DFT results

With PET-MAD-S 1.6 (machine-learned potential), we obtain for Nb2AsP (space group P1) a Hill-averaged shear modulus GH of 93.51 GPa, an isotropic Young's modulus in the Voigt–Reuss–Hill (VRH) scheme of 235.3 GPa, a maximum zone-centre vibrational frequency of the computational cell of 384.7 cm^-1, an energy difference ΔE with respect to the Cc ordered configuration of 2.654 meV per atom, a νH of 0.258 and a longitudinal sound speed in the polycrystalline material of 6.301 km s⁻¹.

With PET-MAD-S 1.6+D3(BJ) (machine-learned potential), we obtain for Mg7S4Se3 (space group R3m) a Hill-averaged shear modulus GH of 18.67 GPa, an isotropic Young's modulus in the Voigt–Reuss–Hill (VRH) scheme of 50.25 GPa, a C11 of 82.09 GPa, a C12 of 44.75 GPa, a C13 of 36.91 GPa and a C33 of 86.71 GPa.

Calculations on InY₃Al₂N₆ (space group P3m1, no. 156) with SevenNet-0 (machine-learned potential) yield a Hill-averaged shear modulus GH of 36.42 GPa, an isotropic Young's modulus in the Voigt–Reuss–Hill (VRH) scheme of 99.37 GPa, a C11 of 174.7 GPa, a C12 of 96.56 GPa, a C13 of 98.52 GPa and a C33 of 161.4 GPa.

Calculations on Sr2Hg4CdIn (space group R-3m) with PET-MAD-S 1.6 (machine-learned potential) yield a Hill-averaged shear modulus GH of 8.00 GPa, an isotropic Young's modulus in the Voigt–Reuss–Hill (VRH) scheme of 22.46 GPa, a C11 of 49.84 GPa, a C12 of 34.27 GPa, a C13 of 32.84 GPa and a C33 of 52.38 GPa.

When GaN (F-43m) is measured, the C11 is 285 GPa (4.7 K, picosecond acoustics). When GaN (F-43m) is measured, the Young's modulus is 293 GPa (film, Berkovich nanoindentation), the C12 is 149 GPa (film, 515 nm, 295 K, surface Brillouin scattering) and the C44 is 157.7 GPa (film, 515 nm, 295 K, surface Brillouin scattering). When GaN (P63mc) is measured, the shear modulus is 118 GPa. With GFN1-xTB (tight binding), we obtain for beta-gallium nitride a Hill-averaged shear modulus GH of 54.43 GPa, an isotropic Young's modulus in the Voigt–Reuss–Hill (VRH) scheme of 137.6 GPa, a C11 of 147.3 GPa, a C12 of 72.23 GPa and a C44 of 69.85 GPa.

In experiments on Ir (Fm-3m), the shear modulus is 209 GPa (polycrystal, 298 K), the Young's modulus is 510 GPa (298 K, annealed), the C11 is 580 GPa (single crystal, 300 K), the C12 is 242 GPa (single crystal, 300 K) and the C44 is 270 GPa (0 K). Calculations on fcc iridium (space group Fm-3m, no. 225) with PET-OMat-S (machine-learned potential) yield a Hill-averaged shear modulus GH of 214.3 GPa, an isotropic Young's modulus in the Voigt–Reuss–Hill (VRH) scheme of 529.8 GPa, a C11 of 558.2 GPa, a C12 of 222.5 GPa and a C44 of 252.3 GPa.

Calculations on CrFeBAs (space group Pmn21) with PET-OMat-S (machine-learned potential) yield a Hill-averaged shear modulus GH of 48.04 GPa and an isotropic Young's modulus in the Voigt–Reuss–Hill (VRH) scheme of 130.6 GPa.

With DFT (PBE), we obtain for ordered AlP₀.₅As₀.₅ (space group P3m1, no. 156) (on the lattice of Ga2PAs) a Hill-averaged shear modulus GH of 41.98 GPa, an isotropic Young's modulus in the Voigt–Reuss–Hill (VRH) scheme of 105.8 GPa, a C11 of 135.5 GPa, a C12 of 49.22 GPa and a C13 of 34.47 GPa.

Calculations on ordered MgSn₀.₅Si₀.₅O₃ (space group R3, no. 146) with MACE-MPA-0 (machine-learned potential) yield a Hill-averaged shear modulus GH of 84.71 GPa, an isotropic Young's modulus in the Voigt–Reuss–Hill (VRH) scheme of 214.9 GPa, a C11 of 322.9 GPa, a C12 of 125.0 GPa, a C13 of 66.63 GPa and a C33 of 253.7 GPa.

With PET-OMAD-S (machine-learned potential), we obtain for W2MoS9 (space group Cmmm) a Hill-averaged shear modulus GH of 34.82 GPa and an isotropic Young's modulus in the Voigt–Reuss–Hill (VRH) scheme of 90.24 GPa.

Calculations on Co₃Pt₂Ni₃ (space group P-4m2, no. 115) with SevenNet-l3i5 (machine-learned potential) yield a Hill-averaged shear modulus GH of 100.9 GPa, an isotropic Young's modulus in the Voigt–Reuss–Hill (VRH) scheme of 263.5 GPa, a C11 of 312.2 GPa, a C12 of 192.9 GPa, a C13 of 179.3 GPa and a C33 of 308.7 GPa.

Calculations on Mg₄AlNbO₈ (space group I-4, no. 82) with DFT (PBE) yield a Hill-averaged shear modulus GH of 33.94 GPa, an isotropic Young's modulus in the Voigt–Reuss–Hill (VRH) scheme of 91.23 GPa, a C11 of 116.4 GPa, a C12 of 89.00 GPa and a C13 of 83.16 GPa.

With SevenNet-0+D3(BJ) (machine-learned potential), we obtain for HgO (space group F-43m) (remark: doubtful: the cell is unstable against strain in DFT) a Hill-averaged shear modulus GH of 7.49 GPa, an isotropic Young's modulus in the Voigt–Reuss–Hill (VRH) scheme of 21.86 GPa, a C11 of 95.69 GPa, a C12 of 88.72 GPa and a C44 of 12.42 GPa.

With MACE-MPA-0+D3(BJ) (machine-learned potential), we obtain for MgHgZnTe₃ (space group Cm, no. 8) a Hill-averaged shear modulus GH of 14.69 GPa, an isotropic Young's modulus in the Voigt–Reuss–Hill (VRH) scheme of 39.68 GPa, a νH of 0.350, a longitudinal sound speed in the polycrystalline material of 3.324 km s⁻¹, a polycrystalline transverse sound velocity of 1.596 km s⁻¹ and an elastic Debye temperature θD of 167.8 K.

Calculations on TiBiSc₂O₆ (space group R3, no. 146) with CHGNet 0.3.0 (machine-learned potential) yield a Hill-averaged shear modulus GH of 34.28 GPa, an isotropic Young's modulus in the Voigt–Reuss–Hill (VRH) scheme of 94.24 GPa, a C11 of 182.1 GPa, a C12 of 116.6 GPa, a C13 of 98.13 GPa and a C33 of 149.2 GPa.

Calculations on ordered CdS₀.₄Se₀.₂Te₀.₄ (space group R3m, no. 160) with Stillinger-Weber (force field) yield a Hill-averaged shear modulus GH of 26.93 GPa, an isotropic Young's modulus in the Voigt–Reuss–Hill (VRH) scheme of 68.38 GPa, a C11 of 84.13 GPa, a C12 of 30.75 GPa, a C13 of 30.01 GPa and a C33 of 95.92 GPa.

Calculations on Ca3CSe (space group Pm-3m) with DFT-LDA (remark: doubtful) yield a Hill-averaged shear modulus GH of 43.60 GPa, an isotropic Young's modulus in the Voigt–Reuss–Hill (VRH) scheme of 102.7 GPa, a C11 of 131.4 GPa, a C12 of 14.01 GPa, a C44 of 35.68 GPa and a νH of 0.178.

Calculations on ordered In₀.₅Al₀.₅P (space group P3m1, no. 156) with PET-MAD-S 1.6 (machine-learned potential) yield a Hill-averaged shear modulus GH of 36.57 GPa, an isotropic Young's modulus in the Voigt–Reuss–Hill (VRH) scheme of 93.84 GPa, a C11 of 124.3 GPa, a C12 of 53.31 GPa, a C13 of 35.22 GPa and a C33 of 153.2 GPa.

With SevenNet-l3i5 (machine-learned potential), we obtain for Y₆PbSn (space group P4/mmm, no. 123) a Hill-averaged shear modulus GH of 12.80 GPa, an isotropic Young's modulus in the Voigt–Reuss–Hill (VRH) scheme of 35.14 GPa, a C11 of 49.88 GPa, a C12 of 41.60 GPa, a C13 of 44.54 GPa and a C33 of 59.50 GPa.

With MACE-MPA-0 (machine-learned potential), we obtain for HfTaO₄ (space group R-3m, no. 166) a Hill-averaged shear modulus GH of 88.62 GPa, an isotropic Young's modulus in the Voigt–Reuss–Hill (VRH) scheme of 240.6 GPa, a C11 of 388.9 GPa, a C12 of 198.8 GPa, a C13 of 254.5 GPa and a C33 of 339.8 GPa.

Calculations on GeSi₅ (space group P3m1, no. 156) with GFN1-xTB (tight binding) yield a Hill-averaged shear modulus GH of 44.44 GPa, an isotropic Young's modulus in the Voigt–Reuss–Hill (VRH) scheme of 113.2 GPa, a C11 of 149.3 GPa, a C12 of 53.87 GPa, a C13 of 46.15 GPa and a C33 of 156.7 GPa.

Calculations on ordered MgSn₀.₅Ge₀.₅O₃ (space group R3, no. 146) with rigid-ion Morse (force field) yield a Hill-averaged shear modulus GH of 78.97 GPa, an isotropic Young's modulus in the Voigt–Reuss–Hill (VRH) scheme of 204.3 GPa, a C11 of 328.5 GPa, a C12 of 130.3 GPa, a C13 of 85.12 GPa and a C33 of 251.3 GPa.

Calculations on Pd₃Co₃Si₂Ge (space group Pm, no. 6) with MACE-MPA-0 (machine-learned potential) yield a Hill-averaged shear modulus GH of 60.18 GPa, an isotropic Young's modulus in the Voigt–Reuss–Hill (VRH) scheme of 162.5 GPa, a νH of 0.350, a longitudinal sound speed in the polycrystalline material of 5.449 km s⁻¹, a polycrystalline transverse sound velocity of 2.616 km s⁻¹ and an elastic Debye temperature θD of 371.4 K.

With SevenNet-0 (machine-learned potential), we obtain for molybdenum diphosphide (space group C2/m, no. 12) a Hill-averaged shear modulus GH of 44.75 GPa, an isotropic Young's modulus in the Voigt–Reuss–Hill (VRH) scheme of 123.7 GPa, a νH of 0.382, a longitudinal sound speed in the polycrystalline material of 6.268 km s⁻¹, a polycrystalline transverse sound velocity of 2.742 km s⁻¹ and an elastic Debye temperature θD of 376.5 K.